First-principles data

AlLa6Mg in P4/mmm, tetragonal
functional: DFT (PBE)
remark: doubtful: it includes the strain energy of another functional's geometry
formation energy from the elements: -0.07 eV/atom

Al3As2Sb in Cm, monoclinic
functional: DFT (r2SCAN)
lattice parameter along the a axis: 13.68 Å
b-axis length: 4.135 Å
lattice parameter c: 11.68 Å
calculated density: 3.912 g cm⁻³
⟨dNN⟩: 2.494 Å
lattice parameter β (conventional cell): 115.1 degrees

2H-WSe2, -1.5% biaxial strain in the (0001) plane
functional: GFN1-xTB (tight binding)
volume per atom: 18.4 Å3/atom
experiment: unstrained WSe2 (P63/mmc): volume 20.15 Å³/atom (diffraction)

FeReAs in P-62m, hexagonal
functional: AM05
DOS near EF (about ±0.2 eV): 0.745 states/eV per atom
spin polarization P close to the Fermi level: 18.61 %
largest single-site spin moment (m_max): 0.302 μ_B

Sr2OI2 in Cmmm, orthorhombic
functional: DFT (PBEsol)
remark: doubtful
hole conductivity effective mass (directional harmonic mean): 0.518 m_0

Cd2ZnS2Se in P3m1, +1.2% uniaxial strain along [11-20]
functional: SevenNet-0 (machine-learned potential)
strain energy Es: 0.518 meV per atom
σ (uniaxial, tension positive): 0.545 GPa

Ga2InSb3 in P3m1, trigonal, at 1.5 GPa
functional: DFT (PBE)
volume per atom: 31.6 Å3/atom

ordered Si0.5Ge0.25Sn0.25 in Pmm2, orthorhombic, +1% uniaxial strain along [001]
functional: revTPSS
remark: doubtful: the gap is so narrow that the bands may be crossed or inverted
calculated min. direct gap: 0.339 eV